DFT results

yttrium manganese oxide YMn2O5 (space group #55) by r2SCAN+U → volume 11.0 Å³/atom
beta-RbSmMo<sub>2</sub>O<sub>8</sub>, point defect V<sub>Rb</sub>, in the growth that favours it most by r2SCAN with HSE06 band edges (remark: further charges may be stable) → formation energy with Fermi level in mid gap 0.69 eV
wurtzite-stannite copper cadmium germanium selenide, electron trapped by its own lattice distortion by r²SCAN (remark: no self-trapped carrier was found) → trapping energy 0.00 eV
LaY<sub>3</sub>O<sub>6</sub> (space group Ia-3, #206) by r²SCAN → nearest neighbours (Y–O) 2.25 Å, nearest neighbours (La–O) 2.41 Å
MgAg2SiTe4 (space group #121), Mg vacancy defect (VMg) by r2SCAN+rVV10 with HSE06 band edges (remark: further charges may be stable) → unpaired electrons (charge 0) 0.00, unpaired electrons (charge -1) 1, unpaired electrons (charge -2) 0.00
chalcopyrite silver indium ditelluride by r2SCAN+rVV10 → energy above hull 0.0 meV/atom, cohesive energy 3.03 eV/atom, density 5.93 g/cm³, formation energy with spin-orbit coupling -0.319 eV/atom [expt.: cohesive energy = 2.68 eV per atom (mass spectrometry), density = 6.12 g/cm³ (chalcopyrite, X-ray), formation enthalpy = -115 kJ/mol (at 298 K, by electromotive force measurements)]
PdSe<sub>2</sub>O<sub>5</sub> (space group C2/c, #15), point defect Li<sub>i</sub> by r2SCAN+rVV10 with HSE06 band edges (remark: further charges may be stable) → zero phonon line (hole capture at charge 0) 1.94 eV, relaxation energy (hole capture at charge 0) 0.62 eV, mean phonon energy (hole capture at charge 0) 60 meV, lower bound on the Huang Rhys factor (hole capture at charge 0) 10.4, classical barrier to nonradiative capture (hole capture at charge 0) 0.69 eV, emission peak if radiative (hole capture at charge 0) 1.31 eV
monoclinic zirconium oxide (space group P2<sub>1</sub>/c, #14), Ga<sub>Zr</sub>–Ti<sub>Zr</sub> center by PBE0 (remark: the host may rearrange around Ga_Zr–Ti_Zr(+2); the host may rearrange around Ga_Zr(+1)) → binding energy (positive if they attract) (Ga_Zr(+1) + Ti_Zr(+1) → Ga_Zr–Ti_Zr(+2)) 0.22 eV